## Cu₂Ga₂SeTe₃ [C2]
vdW-DF-cx results
formation energy: -0.21 eV per atom

## Sr₅AsP₇ [Cm]
DFT (r2SCAN) results
formation energy: -1.06 eV per atom

## Pb₂SiS₄ [P2₁/m]
DFT (r2SCAN) results
formation energy: -0.77 eV per atom

## NaICl₂ [P6₃/mmc]
PBEsol+D3(BJ) results
formation energy: -1.22 eV per atom

## GaAl₃P₂Sb₂ [P4̄m2]
hybrid DFT (HSE06) results
remark: doubtful: it includes the strain energy of another functional's geometry
formation energy: -0.43 eV per atom

## ScRh2Ag [P4/mmm]
DFT (LDA) results
formation energy: -0.46 eV per atom

## In7P2As3Sb2 [R3m]
DFT (r2SCAN) results
formation energy: -0.31 eV per atom

## NaSrScF₆ [P312]
RPA@r²SCAN results
formation energy: -3.91 eV per atom

## PtCu₃ [C2/m]
DFT (PBEsol) results
formation energy: -0.10 eV per atom
experiment: PtCu3 (Pm-3m): formation enthalpy = -43.2 kJ/mol

## PbSi3CGe3 [R3m]
MS2 results
remark: doubtful: it includes the strain energy of another functional's geometry
formation energy: 0.34 eV per atom

## CoAuIn₃ [P3m1]
DFT (r2SCAN) results
formation energy: -0.05 eV per atom

## Ni₅Sn [R32]
optB88-vdW results
remark: doubtful: it includes the strain energy of another functional's geometry
formation energy: -0.05 eV per atom

## PbSnS₂ [R3̄m]
DFT (PBEsol) results
formation energy: -0.51 eV per atom

## ReCu₄In [F4̄3m]
DFT (r2SCAN) results
formation energy: 0.35 eV per atom

## Al₂InB₂As₅ [Cm]
DFT (r2SCAN) results
formation energy: -0.18 eV per atom

## HfTaMo₂C₄ [Cmmm]
SevenNet-l3i5 (machine-learned potential) results
formation energy: -0.36 eV per atom

## HfTi₂GeC₄ [P3m1]
PET-OMat-S (machine-learned potential) results
formation energy: -0.07 eV per atom

## CdSnPAs [I212121]
DFT (r2SCAN) results
formation energy: -0.18 eV per atom

## LiScAuIn [F4̄3m]
DFT (PBEsol) results
formation energy: -0.66 eV per atom

## LuScSi2O7 [C2]
DFT (LDA) results
remark: doubtful: it includes the strain energy of another functional's geometry
formation energy: -3.58 eV per atom

## TiRuAu₂ [P4/mmm]
hybrid DFT (HSE06) results
formation energy: -0.27 eV per atom

## Sn₄S₃Se [Pmmm]
MS-PBEl results
formation energy: -0.30 eV per atom

## ZrAuAl [P-6m2]
MACE-MPA-0 (machine-learned potential) results
formation energy: -0.61 eV per atom

## In3Ga2AsBi4 [Imm2]
hybrid DFT (HSE06) results
remark: doubtful: it includes the strain energy of another functional's geometry
formation energy: -0.09 eV per atom